Calculated properties

Crystal & Space group & Method & Volume per atom [Å³ per atom] & measured \\
\hline
FeMnNi6 & P4/mmm & r2SCAN & 11.0 & - \\
As4BaNi2 & I4/mmm & r2SCAN & 21.1 & - \\
KNi3O11P3 & P2_1/c & r²SCAN+U & 11.2 & volume 11.23 Å³/atom (296 K, diffraction) \\
Ca5Sn3Br16 & Cm & r²SCAN+rVV10 & 34.0 & - \\
Rh4Sc3Zr & R-3m & r2SCAN & 16.9 & - \\
CrGa12Y4 & Im-3m & r2SCAN & 18.8 & - \\
C7H6AgF3N4O3S & P2_1 & r²SCAN+rVV10 & 10.9 & - \\
AcBaMnN4 & P2_1/m & r2SCAN & 17.7 & - \\
Cs2PbCd2Se4 & C2/m & r²SCAN+rVV10 & 32.5 & - \\
BaPd4Bi12 & Im-3 & r²SCAN+rVV10 & 28.7 & - \\
YNbPt6 & P4/mmm & r2SCAN & 16.4 & - \\
CsK3U2Te6 & C2/m & r²SCAN+rVV10 & 39.2 & - \\